Crystal	Functional	Cell volume per atom [Å³/atom]	measured
D019 MoIr3	DFT (r2SCAN)	14.5	volume 14.29 Å³/atom (diffraction)